WS<sub>2</sub>, two-dimensional crystal
functional: PBE
remark: without LO-TO splitting
highest Γ-point phonon frequency: 430 cm⁻¹

wurtzite InAs (space group No. 186)
functional: PBEsol
remark: without LO-TO splitting
highest Γ-point phonon frequency: 213 cm⁻¹
expt.: InAs (P63mc): highest zone-centre phonon 217.2 cm⁻¹ (nanostructure, 78 K, Raman scattering)

hexagonal Rb<sub>3</sub>Ag<sub>3</sub>Bi<sub>2</sub> (space group No. 187)
functional: PET-OMAD-S (machine-learned potential)
remark: without LO-TO splitting
highest Γ-point phonon frequency: 153 cm⁻¹

SnSi3 (space group P3m1), on the lattice of GeSi3
functional: PBE
remark: without LO-TO splitting
highest Γ-point phonon frequency: 519 cm⁻¹